DFT results

Calculations on K2MnV2O7 [R-3m, no. 166] with r²SCAN+U yield a V/N of 17.6 Å³ per atom.
Calculations on YIrSb [Pnma] with r2SCAN yield a ΔE_f of -1.01 eV/atom.
Calculations on NaMg2PBr2 [P-3m1] (gap: G0W0, wavelength: 589, thickness: 500) with r²SCAN+rVV10 with independent particles and G0W0's gap yield a polarization-dependent absorption edge shift of 0.67 eV, an α at λ = 589 nm of 0.00 per μm, an ε_∞ (IPA) of 3.89 and a V_d of 19.7.
With HSE06, we obtain for Sr2PdH4 [R3m, no. 160] a calculated smallest valence-to-conduction band separation at the same k-point of 1.89 eV.
Calculations on Ca2PbWO6 [C2/c] with r²SCAN+U yield a ΔE_f of -2.55 eV/atom.
With r2SCAN, we obtain for CsRbIn2F6 [R3, no. 146] a net spin moment of 0.00 μB per atom.
Measurements on NaSr4B3N6 (Im-3m) find a density of 3.754 g/cm³ (cubic, calculated from X-ray cell). With PBE, we obtain for NaSr4B3N6 [Im-3m, no. 229] a ρ of 3.73 g/cm³, an E_compound − E_competing phases of -54 meV/atom and a cohesive energy (E_coh) of 5.19 eV/atom.
With r2SCAN, we obtain for FeNiPd [Imm2, no. 44] a net spin moment of 1.37 μB per atom.
Calculations on BeTiN2 [P3m1, no. 156] with PBE yield a calculated bandgap of 1.16 eV.
When Sc(IO3)3 (R-3) is measured, the volume is 14.67 Å³/atom (diffraction). With r²SCAN+rVV10, we obtain for Sc(IO3)3 [R-3, no. 148] a V/N of 14.6 Å³ per atom.
Calculations on Mn2SeI2 [I-4m2, no. 119] with r2SCAN yield a net spin moment of 0.00 μB per atom.
Calculations on Li2ZnO2 [P222, no. 16] with HSE06 yield a calculated bandgap of 4.30 eV.
With r2SCAN, we obtain for Pd2AuSn6 [Immm, no. 71] a ΔE_f of -0.23 eV/atom.
With r2SCAN, we obtain for LiFeCoGe [I-4m2, no. 119] a ρ of 6.79 g/cm³, an E_compound − E_competing phases of 217 meV/atom, a cohesive energy (E_coh) of 3.76 eV/atom and a density of states at the Fermi level of 0.51 per eV per atom.
Calculations on Y3Ni2Ge3Si [Amm2, no. 38] with r2SCAN yield a V/N of 19.1 Å³ per atom.
Calculations on Sc3NiCuSi [P21/m, no. 11] with r2SCAN yield a net spin moment of 0.00 μB per atom.
Calculations on HeCs2SiF6 [Fm-3m, no. 225] with the Bethe-Salpeter equation (on r²SCAN's bands) yield a BSE binding energy of the lowest singlet exciton of 1.914 eV, an energy separation from S_1 to the first bright excitonic state of 507 meV, a total oscillator strength per unit volume of the lowest-energy bright exciton of 14.11 per nm³, a polarization-maximized oscillator strength of the lowest bright excitonic transition of 14.1 per nm³ and an exciton singlet–triplet splitting of 267.6 meV.
In the lab, Na2CrO4 (Cmcm) shows a formation enthalpy of -1334 kJ/mol, or -1.975 eV/atom (298 K). With r²SCAN+U, we obtain for Na2CrO4 [Cmcm, no. 63] a ΔE_f of -2.00 eV/atom.
Calculations on KCu3S2 [C2/m, no. 12] with r²SCAN+rVV10 yield a net spin moment of 0.00 μB per atom.
With r²SCAN+rVV10, we obtain for NaAg2BaTe4 [I4mm, no. 107] a ΔE_f of -0.80 eV/atom.
Calculations on Cs2SrCeI6 [C2/m] with r²SCAN+U (remark: the magnetic order is undecided) yield a largest atom-resolved magnetic moment of 1.66 μ_B, a μ_0M of 0.05 T, an unsigned degree of spin polarisation at E_F of 100 % and an energy of the lowest non-ferromagnetic order relative to the ferromagnetic state of 3 meV per magnetic atom.
Experiment gives ZnSb (Pbca) a band gap of 0.53 eV (orthorhombic Pbca). Calculations on CdSb-type ZnSb with HSE06 yield a calculated bandgap of 0.59 eV.
With r²SCAN+D4, we obtain for C2H7As [Cmc21, no. 36] a magnitude of the lattice energy of 30.3 kJ mol⁻¹.
Calculations on ZrCuSiAs-type LaMnAsO (transition: Néel) with PBE+U linear response, mean field yield a linear-response MFA antiferromagnetic transition temperature T_N of 828 K.
With HSE06, we obtain for SrSnF4 [P4/nmm, no. 129] a calculated bandgap of 4.28 eV.
Calculations on ellisite (Tl3AsS3) [R3m, no. 160] with r²SCAN+rVV10 yield a calculated bandgap of 1.23 eV.
Calculations on Rb2Zn3S4 [Ibam] with DD-r²SCANH with spin-orbit coupling yield a calculated bandgap of 4.68 eV.
With r2SCAN, we obtain for LiBaAsP6 [P21/m, no. 11] a V/N of 24.5 Å³ per atom.
With PBE, we obtain for bcc Te a net spin moment of 0.00 μB per atom.
With r²SCAN+U, we obtain for Co2F7 [C2/c, no. 15] a ΔE_f of -1.88 eV/atom.
Calculations on LiMnPtSi [F-43m, no. 216] with r2SCAN yield a ρ of 8.79 g/cm³, an E_compound − E_competing phases of 21 meV/atom, a cohesive energy (E_coh) of 4.42 eV/atom and a density of states at the Fermi level of 0.15 per eV per atom.
Experiment gives Fe3Se4 (C2/m) a formation enthalpy of -212.2 kJ/mol, or -0.3142 eV/atom. Calculations on Fe3Se4 [I-42m, no. 121] with r2SCAN yield a ΔE_f of -0.33 eV/atom.